Task: estimate the r2SCAN meta-GGA result for TiSnS2Se2 (space group No. 156).
Answer: calculated bandgap energy 0.35 eV

Q: What does DFT (PBEsol) give for Co3Pd (space group No. 123)?
A: The intraband plasma frequency ω_p (E ∥ c) is 5.973 eV, the (ρλ)_avg over directions is 5.957 10⁻¹⁶ Ω m², the basal-plane resistivity scaling figure of merit (ρ_0λ) is 5.286 10⁻¹⁶ Ω m² and the product of resistivity and electron mean free path along the c direction is 7.986 10⁻¹⁶ Ω m².

Q: What does GFN1-xTB (tight binding) give for W2SSe3 (space group P3m1)?
A: The V/N is 18.3 Å³/atom.

Task: estimate the HSE06@PBE result for TlSe-type TlInTe2 (shear strain of +3% between the [100] and [001] directions).
Answer: calculated E_g^dir 1.138 eV

Q: What does DFT-LDA give for In2GeSiO7 (space group No. 8)?
A: The electron effective mass m* is 0.29 m₀.

Task: estimate the PET-OMAD-S+D3(BJ) (machine-learned potential) result for YAl5N6 (space group No. 155).
Answer: V/N 10.7 Å³/atom

Task: estimate the DFT (PBE) result for Ga3P2As (space group No. 156) (lattice fixed to that of In3P2As).
Answer: bulk modulus B 18 GPa

Task: estimate the r2SCAN+rVV10 result for GaAlSb2 (space group No. 8) (ε_[001] = -1.6%, uniaxial).
Answer: calculated E_g^dir 0.578 eV

Q: What does AM05 give for rhombohedral BaTiO3 (+2% (0001) biaxial strain)?
A: The V/N is 13.5 Å³/atom.
Measurements on unstrained BaTiO3 (R3m) find a volume of 12.84 Å³/atom (diffraction).

Task: estimate the rev-vdW-DF2 result for a free-standing 2D crystal of ZrSnSe4 (lattice fixed to that of VSnSe4).
Answer: calculated bandgap energy 0.00 eV

Task: estimate the DFT (PBE) result for Fe2Co2PtNi (space group P4/mmm).
Answer: magnetic moment per atom 1.72 μB per atom

Q: What does PET-OMAD-S (machine-learned potential) give for Sc5Nb (space group No. 25)?
A: The formation enthalpy is 0.07 eV atom⁻¹.